{"compound": "Ni2InSn3", "space_group": "P42/mcm", "method": "AM05", "remark": "doubtful: it includes the strain energy of another functional's geometry", "energy relative to the ordered Pn-3m structure [meV/atom]": 4.701}
{"compound": "BaZn2As2", "space_group": "P-3m1, no. 164", "system": "-2% biaxial strain in the (0001) plane", "measured": "unstrained BaZn2As2 (Pnma): volume = 23.19 Å³/atom (diffraction)", "method": "r2SCAN-L", "volume per atom [Å³ per atom]": 23}
{"compound": "AlNbCN", "space_group": "C2/m, no. 12", "method": "DFT (r2SCAN)", "calculated band gap E_g [eV]": 0.0}
{"compound": "SnBiSe3", "space_group": "R-3, no. 148", "method": "r2SCAN+D3(BJ)", "volume per atom [Å³ per atom]": 29}
{"compound": "Fe3Pd5", "space_group": "Cmmm, no. 65", "system": "spins alternating (100) planes", "method": "DFT (r2SCAN)", "DOS near E_F (about ±0.4 eV) [states/eV per atom]": 0.691, "largest atomic spin magnetic moment [μ_B]": 3.449, "total energy with respect to the ferromagnetically initialised solution [meV per Fe atom]": 27.58}
{"compound": "CaSn2S3", "space_group": "I4/mmm", "method": "DFT-PBEsol", "VRH shear modulus G [GPa]": 33.29, "polycrystalline Young's modulus (Hill) [GPa]": 84.39, "C11 [GPa]": 106.7, "C12 [GPa]": 58.11, "C13 [GPa]": 17.06, "C33 [GPa]": 146.3}
{"compound": "Mn2CoAl", "space_group": "F-43m, no. 216", "system": "+0.75% biaxial strain in the (110) plane", "measured": "unstrained Mn2CoAl (F-43m): saturation moment per atom = 0.4825 μB (polycrystal, spontaneous magnetisation from isotherms at 2 K up to 10 T)", "method": "DFT (r2SCAN)", "net magnetic moment μ [Bohr magnetons per atom]": 2.0}
{"compound": "CI3F", "space_group": "Pnma, no. 62", "method": "r2SCAN+rVV10", "volume per atom [Å³ per atom]": 31}
{"compound": "C6H2Br4", "space_group": "P2_1/c, no. 14", "method": "r2SCAN+D3(BJ)", "remark": "doubtful", "hole effective mass (harmonic mean over directions) [m₀]": 1.686}
{"compound": "PuAl2", "space_group": "P6/mmm", "measured": "PuAl2 (MgCu2 type, Fd-3m): band gap = 0 eV (metallic, no gap)", "method": "DFT-PBEsol", "remark": "not the ground state", "calculated band gap E_g [eV]": 0.0}
{"compound": "CaSrPBr", "space_group": "R3m, no. 160", "method": "RPA@r2SCAN", "E_f [eV per atom]": -1.8}
{"compound": "CdSnSeTe", "system": "two-dimensional (2D) nanosheet, +2% biaxial strain in its plane", "method": "DFT-PBEsol", "lowest Γ-point phonon frequency excluding acoustic modes (imaginary reported as negative) [cm⁻¹]": 17.60}